Calculated properties

- intermetallic Ti₃Mo₂Pt (space group P4/mmm): EAM (force field) lowest zone-centre optic mode frequency (negative when imaginary) 93.27 cm-1
- intermetallic CoMoCu (space group P4/nmm): PET-OMat-S (machine-learned potential) average volume per atom 13 Å³ per atom
- Ni3Ga2Al (space group P-3m1): HSE06 D(E) averaged from about 0.2 eV below to about 0.2 eV above E_F 0.316 states/eV per atom
- intermetallic IrRhCuGa (space group F-43m): r2SCAN formation energy -0.3 eV/atom
- ordered MgS₀.₅Te₀.₅ (space group R3m), biaxially strained by +4.5% in the (0001) plane: r2SCAN elastic strain energy 27.70 meV atom⁻¹, average in-plane normal stress (+ tensile, − compressive) 3.393 GPa
- dimanganese antimonide (Mn₂Sb) (space group P4/nmm): PET-OMat-S (machine-learned potential) (remark: not the ground state) average volume per atom 17 Å³ per atom [experimental value: volume 18.17 Å³/atom (diffraction)]
- D022 MoNi₃ (space group I4/mmm): r2SCAN lowest zone-centre optic mode frequency (negative when imaginary) 195.3 cm-1
- intermetallic V₅Pb (space group Cmmm): MACE-MPA-0 (machine-learned potential) average volume per atom 15 Å³ per atom
- yttrium oxide (Y₂O₃) (space group Pbcn), under 15 GPa: r2SCAN static relative permittivity 17 [experimental value: Y2O3 (Ia-3): static permittivity 15 (gate dielectric)]
- intermetallic TaCoAl₅ (space group P4/mmm): HSE06 lowest zone-centre optic mode frequency (negative when imaginary) 141.6 cm-1
- BaSiSe₃ (space group C2/m): HSE06 calculated energy gap 3.1 eV
- InAlP2 (space group P3m1), at 1 GPa: HSE06 calculated energy gap 2.2 eV [experimental value: In0.5Al0.5P (zincblende random alloy, F-43m): smallest direct gap 2.6 eV (film, low-temperature optical absorption)]
- tungsten molybdenum silicide (W₂MoSi) (space group Ama2): PET-MAD-S 1.6 (machine-learned potential) lowest zone-centre optic mode frequency (negative when imaginary) 115.6 cm-1
- intermetallic SrCaPt₂Ga (space group Imm2), biaxially strained by -1.5% in the (010) plane: r2SCAN a 4.181 Å, lattice parameter b 5.772 Å, cell length c 9.105 Å, mass density 8.881 g/cm3, mean nearest-neighbor separation 2.766 Å, shortest Ca–X distance (X in the first shell) 3.077 Å
- KNa2AuO2 (space group Pnnm): PBEsol (remark: without LO-TO splitting) top zone-centre optical mode 607 cm-1
- LuYTl₂Te₃S (space group Pm): LMBJ calculated energy gap 1.5 eV
- L12 Pt₃Sn (space group Pm-3m): HISS+SOC calculated energy gap 0.0 eV
- silicon (Si) (space group C2/m), under 1 GPa: EV93 calculated energy gap 0.6 eV [experimental value: Si (diamond, Fd-3m) at ambient pressure: band gap 1.11 eV (298 K)]
- cesium rubidium silver antimonide (CsRbAgSb) (space group Ama2): vdW-DF3-opt2 average volume per atom 39 Å³ per atom
- ZnGaAl (space group F-43m): SevenNet-0 (machine-learned potential) G_VRH 11.79 GPa, Young's modulus E in the Hill approximation 33.20 GPa, C11 68.28 GPa, C12 56.01 GPa, C44 18.23 GPa, Poisson's ratio (Voigt–Reuss–Hill average) 0.408
- Cs₂SeI₄ (space group I4/mmm): LDA mean electronic dielectric constant ε_∞ 4.622, long-wavelength index of refraction (isotropic average) 2.150
- TiP-type zirconium monoarsenide, under 5 GPa: LDA average volume per atom 19 Å³ per atom [experimental value: ZrAs (P63/mmc) at ambient pressure: volume 20.16 Å³/atom (diffraction)]
- rubidium potassium iodide (RbK₂I₃) (space group P-3m1): PBEsol (remark: without LO-TO splitting) top zone-centre optical mode 127 cm-1
- titanium gallium boride (Ti₃GaB₄) (space group Pmmm): LDA D(E) averaged from about 0.2 eV below to about 0.2 eV above E_F 0.347 states/eV per atom